DFT-PBEsol gives Hg3Pb2S5 in I-4m2, tetragonal ((001) in-plane biaxial strain of -2%) a calculated electronic band gap of 0.5 eV. HSEsol predicts that Li2Ga2SSe3 in P3m1 (on the lattice of In2Ga2SSe3) has a calculated electronic band gap of 0.6 eV. Measurements on SiC (4H, P63mc) find a band gap of 3.2 eV (300 K). HSE06@PBE predicts that carborundum in P63/mmc, hexagonal has a calculated electronic band gap of 1.8 eV. HSE06@PBE predicts that Ge3Si3N8 in Pm, monoclinic has a calculated electronic band gap of 4.4 eV. DFT-PBE predicts that Al4Ni2CoRu in R-3m, rhombohedral has a calculated electronic band gap of 0.0 eV. PBE0@PBE predicts that NbTaNa2O6 in R3, rhombohedral ((0001) in-plane biaxial strain of +0.75%) has a calculated electronic band gap of 6.9 eV. DFT-PBEsol gives ZnPb3S2Se2 in P3m1, trigonal a calculated electronic band gap of 0.8 eV. HSEsol predicts that Rb2KInF6 in Fm-3m has a calculated electronic band gap of 7.4 eV. When HfSiO4 (amorphous) is measured, the band gap is 6.0 eV. HSEsol predicts that hafnium(IV) silicate in P-3m1, trigonal has a calculated electronic band gap of 5.4 eV. DFT (r2SCAN) predicts that MoNbLiO6 in R3, rhombohedral has a calculated electronic band gap of 2.9 eV. PBEsol+D3 predicts that In2GaAlSb4 in Pmm2 has a calculated electronic band gap of 0.2 eV. Experiment gives unstrained Rh3LaB (Pm-3m) a band gap of 0 eV (a metal, no gap). DFT-PBE gives perovskite-type Rh3LaB (+0.75% [001] uniaxial strain) a calculated electronic band gap of 0.0 eV. DFT (r2SCAN) gives MoPt2-type Pt2V ((100) in-plane biaxial strain of +1.2%) a calculated electronic band gap of 0.0 eV. hybrid DFT (HSE06) gives Cu2ScGaO4 in P-3m1 a calculated electronic band gap of 2.3 eV. Experiment gives unstrained FePd3 (Pm-3m) a band gap of 0 eV (a metal, no gap). optB86b-vdW predicts that FePd3 in R-3m, rhombohedral (at the lattice parameters of Ni3Fe) has a calculated electronic band gap of 0.0 eV. HSE06@PBE predicts that Al2GaSb3 in Imm2, orthorhombic (+1.5% [010] uniaxial strain) has a calculated electronic band gap of 1.3 eV. DFT (r2SCAN) gives Ti2Ge2TeO in P4mm, tetragonal (at the lattice parameters of Zr2Ge2TeO) a calculated electronic band gap of 0.0 eV. MS2 gives Co6ZrGe3Si3 in P-6m2, hexagonal (at 3 GPa) a calculated electronic band gap of 0.0 eV. In experiments on AgGaSe2 (I-42d), the band gap is 1.8 eV (chalcopyrite, 298 K). HSE06@PBE gives chalcopyrite AgGaSe2 in I-42d a calculated electronic band gap of 1.2 eV. hybrid DFT (HSE06) predicts that Sn3SSeTe in P3m1 (on the lattice of Ge3SSeTe) (remark: doubtful: the step to a band edge, which was taken from another method's bands, may not hold here) has a calculated electronic band gap of 0.0 eV. Experiment gives Cu3Au (Fm-3m) a band gap of 0 eV (a metal, no gap). DFT-PBE predicts that Cu3Au in R-3m, rhombohedral has a calculated electronic band gap of 0.0 eV. rev-vdW-DF2 gives TiVHf2Si4 in Pm, monoclinic a calculated electronic band gap of 0.0 eV. r2SCAN+rVV10 gives Mn3Te4 in R-3m, rhombohedral (at the lattice parameters of Pt3Te4) a calculated electronic band gap of 0.0 eV. Measurements on PbO (P4/nmm) find a band gap of 1.9 eV (tetragonal alpha-PbO, optical measurement). LDA (VWN) gives α-plumbous oxide a calculated electronic band gap of 1.3 eV. DFT (r2SCAN) gives GeAs2S2Te2 in I-4m2, tetragonal a calculated electronic band gap of 0.0 eV. DFT-PBEsol predicts that Pd5Re3 in Pmm2, orthorhombic has a calculated electronic band gap of 0.0 eV. DFT (r2SCAN) gives Si8Ge3C3Sn2 in P3m1, trigonal (-1% [0001] uniaxial strain) a calculated electronic band gap of 0.0 eV. DFT-PBEsol gives Ga2CoRe3V2 in R3m, rhombohedral a calculated electronic band gap of 0.0 eV. DFT (r2SCAN) predicts that GeSi3 in P-4m2, tetragonal has a calculated electronic band gap of 0.6 eV. HSE06@PBE gives W2Se3Te in P3m1, trigonal (P3m1-ordered, unlike-pair fraction 6%) a calculated electronic band gap of 1.1 eV. DFT-PBEsol predicts that Ga2Cd3O6 in R3m, rhombohedral (ε = +3% along [11-20], all other strain components zero) has a calculated electronic band gap of 0.0 eV. DFT-PBE gives OsIrLi2O6 in R-3, rhombohedral ((0001) in-plane biaxial strain of -1%) a calculated electronic band gap of 0.0 eV.